orthorhombic MnP [Pnma] by PBE → mean atomic volume 12.1 A^3/atom [observed: volume 12.34 Å³/atom (diffraction)]
A15 niobium-germanium [Pm-3n], Ga_Ge, 1 in 8 by r2SCAN → lattice parameter a 5.146 Å, average bond length at the dopant site (12 nearest neighbors) 2.894 Å, relative change in volume per atom 0.121 %
Zr3HfO8 [Amm2], neutral Va_Zr (site 1 of 2), 24-atom cell by PBEsol (remark: doubtful) → net magnetic moment of the simulation cell (spin only) 0.064 μB, highest spin moment of any atom 0.046 μB
alumotantite (aluminum tantalate), (010) surface, 11.3 Å film by HSE06@PBE → calculated E_g 5.34 eV
Sn3Se2S4, Zr substituting for Sn (site 1 of 2) in a sheet, 1 in 12 by LDA → VBM depth below vacuum 6.71 eV
IrLaSi3 [I4mm], (100) surface, 4.3 Å film by PBEsol → electronic DOS in a window of about ±0.2 eV centered on the Fermi energy 0.647 states/eV per atom
Cd5S3SeTe [R3m], (11-20) surface, 6.4 Å film by PBEsol → calculated lowest direct bandgap 1.567 eV
WTaSSe3 [P3m1], neutral Va_S, 24-atom cell, from the pure elements by SevenNet-0 (machine-learned potential) (remark: doubtful: it includes the strain energy of another functional's geometry) → formation enthalpy 2.93 eV
MgSr2B2O6 [C2/m] by PBE → minimum nearest-neighbour distance 1.380 Å
SnPbSeTe [R3m], neutral Va_Te, 28-atom cell by revTPSS → calculated gap between the highest occupied and lowest unoccupied levels 0.000 eV
VCr2As2I2 [C2/m], (001) surface, 6.1 Å film by PBEsol → magnetic moment per atom 1.28 Bohr magnetons per atom
Ga2InAlO6 [Cm] by PBE (remark: doubtful) → hole effective mass (harmonic mean over directions) 3.735 m₀
MoWTi2Se4Te3S [Pm] by PBE+D3(BJ) (remark: doubtful: the cell and its end members may not have kept one structure) → energy relative to the composition-weighted average of W3MoSe4Te3S and Ti3MoSe4Te3S in their Pm forms 24.96 meV atom⁻¹
Hf2CN [R-3m], (11-20) surface, 9.7 Å film by PBEsol → calculated E_g 0.00 eV
Ga2Al2SnO8 [C2/m] by MACE-MPA-0 (machine-learned potential) → enthalpy of formation -2.41 eV per atom
W2GeSi3 [Amm2], (010) surface, 9.1 Å film by PBEsol → surface energy γ 2.35 J m⁻²
VTiSi4 [F222], (110) surface, 6.1 Å film by PBE → work function Φ 4.19 eV
Zn6La2Ge3 [P-62m] by LDA → electronic DOS in a window of about ±0.4 eV centered on the Fermi energy 0.197 states/eV per atom
Al2PAs [P3m1], Zn_Al (site 3 of 6), 1 in 24 by r2SCAN (remark: doubtful: the moment doesn't fit the electron count, so bands are partly filled on this k-mesh) → calculated maximum bandgap in the neighbourhood of the Fermi energy 1.690 eV, calculated gap between the highest occupied and lowest unoccupied levels 0.000 eV
Hf4CN2 [I-4m2] by PBEsol → calculated E_g 0.00 eV
Ga4TeSeS2 [P3m1] by PBE+D3(BJ) → D_calc 4.696 g/cm³, average nearest-neighbour interatomic distance 2.448 Å, lattice parameter a 3.776 Å, lattice constant c 15.74 Å, mean Se–neighbor distance (3 nearest neighbors) 2.483 Å, mean Te–neighbor distance (3 nearest neighbors) 2.603 Å
Cu2O [Pn-3m], (111) surface, 10.0 Å film by PBE → average nearest-neighbour interatomic distance 1.858 Å, separation of the film's two opposite outermost atomic planes 8.840 Å, minimum nearest-neighbour distance 1.831 Å
InBP2 [R3m] by PBEsol (remark: doubtful: it includes the strain energy of another functional's geometry) → enthalpy of formation 0.14 eV per atom
bismuth oxytelluride [I4/mmm], (101) surface, 3.8 Å film by PBE → conduction band minimum below the vacuum level 3.71 eV